compound; symmetry; functional; remark; result; measured
Fe4Co2SiP; P-4m2; r2SCAN+rVV10; -; "ρ 7.82 g cm⁻³; formation energy with respect to competing phases 69 meV per atom; atomization energy per atom 5.04 eV/atom; N(E_F) 0.23 per eV per atom"; -
LaBeAl; P-6m2; PBE; -; "ρ 4.28 g cm⁻³; formation energy with respect to competing phases 193 meV per atom; atomization energy per atom 3.92 eV/atom; N(E_F) 1.02 per eV per atom"; -
Sc2CoSb2; Pn-3m; r2SCAN; -; "highest magnetic moment on any atom 1.21 μ_B; μ_0M_s 0.00 T; spin polarization ratio at the Fermi energy (absolute value) 0.0 %; energy change from FM to the most stable non-FM ordering -27 meV per magnetic atom"; -
BiCmBr6; R3; HSE06+D3; -; E_form -1.3 eV/atom; -
Li4Ca3Si2N6; P-1; r2SCAN; -; average volume per atom 11 A^3/atom; -
rock-salt neodymium nitride; -; r2SCAN; 4f moments left out; magnetic moment per atom 0.0 Bohr magnetons per atom; saturation moment per atom = 1.55 μB (NaCl type, 0 K)
CsTbCdSe3; Cmcm; HSE06; 4f levels left out; calculated direct band gap 3.09 eV; band gap = 2.67 eV (single crystal, (010) face)
KPd3O6; Cmcm; PBEsol; -; average volume per atom 16 A^3/atom; -
PI3Cl2; Pmmn; r2SCAN+D4; -; average volume per atom 38 A^3/atom; -
Ca3Tl; Fm-3m; r2SCAN+rVV10; -; average volume per atom 32 A^3/atom; -
barium aluminate (BaAl2O4); R3; r2SCAN; -; average volume per atom 16 A^3/atom; BaAl2O4 (P6322): volume = 14.82 Å³/atom (diffraction)
Ba4CuO5; Immm; r2SCAN; -; E_form -2.4 eV/atom; -
FeCu; P4/mmm; r2SCAN; -; E_form 0.1 eV/atom; FeCu (alloy, Fm-3m): formation enthalpy = 25.99 kJ/mol (DSC heat of decomposition into Fe and Cu)
Gd2Co6Ni11; R-3m; PBE; -; magnetic moment per atom 0.0 Bohr magnetons per atom; -
NiCoSe2; P-4m2; r2SCAN; -; E_form -0.3 eV/atom; -
Ni2ScRuO6; R3; r2SCAN+U; -; average volume per atom 10 A^3/atom; -